crystal & symmetry & case & theory & result & measured \\
\hline
rhombohedral In₄GaP₂Sb₃ & R3m & +0.8% biaxial strain in the (0001) plane & PET-OMat-S (machine-learned potential) & volume 31.4 Å³ per atom & - \\
3R-silver aluminum oxide & - & - & r²SCAN & lattice constant a 2.879 Å; lattice constant c 18.38 Å; density 6.298 g/cm³; mean distance to the nearest neighbour 1.965 Å; shortest distance from Ag to its first shell of neighbours 2.110 Å; longest distance from Ag to its first shell of neighbours 2.110 Å & a = 2.89, c = 18.27 Å (3-layer polytype, powder) \\
orthorhombic Ta-W compound TaW₂ & Cmcm & - & PET-OMAD-S (machine-learned potential) & lowest optical phonon at the zone centre (negative if imaginary) 110.6 cm⁻¹ & - \\
monoclinic Zn₅HgO₆ (zinc mercury oxide) & C2/m & - & r²SCAN & formation energy -1.25 eV per atom & - \\
triclinic Pt₅Ge (platinum germanide) & P1̄ & - & optB88-vdW & volume 15.9 Å³ per atom & - \\
HfRuRhAl & F-43m & - & r²SCAN & density of states within about 0.2 eV of the Fermi level 0.057 states/eV per atom; shear modulus (Hill average) 119.2 GPa; Young's modulus (Hill average) 302.3 GPa; elastic constant C11 392.9 GPa; elastic constant C12 128.7 GPa; elastic constant C44 111.4 GPa & - \\
monoclinic Ga₂SeTeS & Cc & - & GGA-PBEsol & formation energy -0.48 eV per atom & - \\
triclinic Ba₄Sn₃GeO₁₂ & P1 & - & HSE & electron effective mass 0.48 electron masses & - \\
P2Te2SeS & P-1 & - & GGA-PBEsol & hole mass (harmonic mean over directions) 0.232 m_e & - \\
In4GaAsBi4 & R3m & - & PET-OMat-S (machine-learned potential) & shear modulus (Hill average) 14.23 GPa; Young's modulus (Hill average) 37.37 GPa; elastic constant C11 55.85 GPa; elastic constant C12 25.45 GPa; elastic constant C13 18.63 GPa; elastic constant C33 62.26 GPa & - \\
GeSi7 & R3m & - & PET-MAD-S 1.6 (machine-learned potential) & mean lattice thermal conductivity at 300 K 73.09 W/(m K); lattice thermal conductivity across the c axis at 300 K 87.85 W/(m K); lattice thermal conductivity along the c axis at 300 K 43.57 W/(m K); mean lattice thermal conductivity at 300 K with a single isotope of each element 81.52 W/(m K) & - \\
monoclinic BiIn₂LaTe₆ (bismuth indium lanthanum telluride) & Cm & - & BEEF-vdW & electron effective mass 0.35 electron masses & - \\